Task: estimate the r2SCAN+rVV10 result for rock-salt cadmium monosulfide (Fm3̄m, no. 225).
Answer: volume per atom 20.1 Å^3/atom
When CdS (F-43m) is measured, the volume is 24.81 Å³/atom (diffraction).

Task: estimate the PBEsol result for NaTePO₅ (P1̄, no. 2).
Answer: volume per atom 13.4 Å^3/atom

Q: What does PBEsol give for Sr3Pd2Cd2 (Immm) (remark: doubtful: it relaxed to a cell whose proportions differ from the given one's by over 8%)?
A: The volume per atom is 28.0 Å^3/atom.

Task: estimate the PBEsol result for AuRbSeS₂ (C2/c, no. 15).
Answer: volume per atom 26.9 Å^3/atom

Q: What does r2SCAN+rVV10 give for the thallium indium sulfide Tl₅InS₄ (C2/m, no. 12)?
A: The volume per atom is 27.4 Å^3/atom.

Q: What does PBEsol give for Fe8Pt6CoPd (P-1)?
A: The volume per atom is 13.1 Å^3/atom.

Q: What does HSE06+D3 give for Ga₃AlTe₂Se₂ (P1, no. 1)?
A: The volume per atom is 28.1 Å^3/atom.

Q: What does PBEsol give for intermetallic Ca₂Mg₃Ag (P6₃/mmc, no. 194)?
A: The volume per atom is 25.3 Å^3/atom.

Task: estimate the MACE-MPA-0 (machine-learned potential) result for the zirconium nitride Zr₃N (R3̄c, no. 167).
Answer: volume per atom 18.2 Å^3/atom

Q: What does r2SCAN give for the zirconium titanium nickel germanide Zr₃TiNi₄Ge₄ (P4̄3m, no. 215)?
A: The volume per atom is 16.3 Å^3/atom.

Task: estimate the HSE06 result for the tin sulfide Sn₅S₆ (C2/m, no. 12).
Answer: volume per atom 26.8 Å^3/atom

Task: estimate the PBEsol result for PtAlIn3Ga (I212121).
Answer: volume per atom 21.5 Å^3/atom

Task: estimate the r2SCAN result for the silver mercury indium selenide AgHg₂InSe₄ (I4̄2m, no. 121).
Answer: volume per atom 28.9 Å^3/atom

Task: estimate the HSE06 result for celestine (strontium sulphate).
Answer: volume per atom 13.0 Å^3/atom
When it is measured, the volume is 12.83 Å³/atom (diffraction).

Q: What does r2SCAN give for Co4Ga3Al (P4/mmm)?
A: The volume per atom is 11.4 Å^3/atom.

Task: estimate the PET-OMat-S (machine-learned potential) result for GaSr₂SiN (P2₁/m, no. 11).
Answer: volume per atom 23.5 Å^3/atom

Task: estimate the PBEsol result for intermetallic Ti₆CuGa₂ (P6̄2m, no. 189).
Answer: volume per atom 15.7 Å^3/atom

Q: What does N12 give for the hafnium zirconium sulfide Hf₂Zr₄S₃ (P1̄, no. 2)?
A: The volume per atom is 19.2 Å^3/atom.

Task: estimate the PBEsol result for Cr₂W₃MoNb₂N₄ (I4mm, no. 107).
Answer: volume per atom 11.7 Å^3/atom

Task: estimate the r2SCAN+D3(BJ) result for KGeF₂Cl (P2₁/m, no. 11).
Answer: volume per atom 21.4 Å^3/atom

Q: What does PET-OMat-S (machine-learned potential) give for Be2Ru (P63/mmc)?
A: The volume per atom is 9.6 Å^3/atom.

Task: estimate the HSE06 result for CdZn3Se4 (I-42m).
Answer: volume per atom 24.5 Å^3/atom

Q: What does PET-OMAD-S (machine-learned potential) give for intermetallic Y₄Zn₃Sn (R3̄m, no. 166)?
A: The volume per atom is 22.8 Å^3/atom.

Task: estimate the r2SCAN result for GaAlSc₈Y₂N₁₂ (Cm, no. 8).
Answer: volume per atom 11.5 Å^3/atom

Task: estimate the r2SCAN result for CdAgLiGeSe₃Te (P1, no. 1).
Answer: volume per atom 26.9 Å^3/atom

Q: What does PET-OMAD-S+D3(BJ) (machine-learned potential) give for SbAsTe₃ (Pnma, no. 62)?
A: The volume per atom is 27.8 Å^3/atom.

Q: What does r2SCAN give for K2NiF4-type calcium orthosilicate?
A: The volume per atom is 10.6 Å^3/atom.
In experiments on Ca2SiO4 (P21/c), the volume is 12.32 Å³/atom (diffraction).

Task: estimate the r2SCAN result for Fr2PtH2 (I4/mmm).
Answer: volume per atom 27.8 Å^3/atom

Q: What does r2SCAN+D3(BJ) give for Zr₃GeO (Cmcm, no. 63)?
A: The volume per atom is 16.6 Å^3/atom.

Task: estimate the WC result for B8 magnesium telluride.
Answer: volume per atom 26.4 Å^3/atom
As measured, MgTe (P63mc) has a volume of 33.00 Å³/atom (diffraction).

Q: What does GAM give for Cr3Si-type PtMo₃?
A: The volume per atom is 15.6 Å^3/atom.
As measured, it has a volume of 15.50 Å³/atom (diffraction).

Q: What does r2SCAN give for the niobium molybdenum chromium nitride NbMo₂CrN₂ (P4mm, no. 99) (remark: doubtful)?
A: The volume per atom is 12.0 Å^3/atom.